crystal	symmetry	system	expt.	theory	remark	calculated band gap [eV]
Ge3Ga3Sb3SeS2	P31m	-	-	rVV10	-	0.27
B2 MnPd	Pm$\bar{3}$m	+2% biaxial strain in the (110) plane	unstrained MnPd (P4/mmm): band gap 0 eV (metallic, no gap)	PBEsol	not the ground state	0.00
CaMg$_{2}$CdO$_{4}$	Cmmm	-	-	DD-r2SCANH	-	5.17
Cu$_{6}$Ga$_{2}$N	Fm$\bar{3}$m	-	-	HSE12s	-	0.00
A15 Nb$_{3}$Sn	Pm$\bar{3}$n	+0.8% uniaxial strain along [001]	unstrained Nb3Sn (A15, Pm-3n): band gap 0 eV (a metal, no gap)	LDA	-	0.00
PbGeSi6	R3m	-	-	LDA	-	0.00
GeSi$_{2}$	I4$_{1}$/amd	-	-	TASK	-	0.87
Au2In2BiSb	P-4m2	-	-	WC	-	0.00
Al$_{2}$InGa$_{2}$As$_{5}$	Cm	-1.2% biaxial strain in the (010) plane	-	r2SCAN	-	1.33
WC-type NbN	-	at 7.5 GPa	NbN (Fm-3m) at ambient pressure: band gap 0 eV (a metal, no gap)	MN12-SX	-	0.00
Zr$_{4}$W	I4/m	-	-	r2SCAN	-	0.00
Hf$_{2}$ZrTiN$_{2}$	Amm2	-	-	PBEsol	-	0.00
RuPtCoNi$_{5}$	P4/mmm	-	-	r2SCAN	-	0.00
KAlO$_{2}$	Pna2$_{1}$	on the lattice of AgAlO2	-	HSE06	-	6.23
InAl$_{4}$SbAs$_{4}$	R3m	+1% biaxial strain in the (11-20) plane	-	rVV10	-	0.29
ordered PbSe$_{0.75}$Te$_{0.25}$	C2/m	-	-	HSE06	-	0.89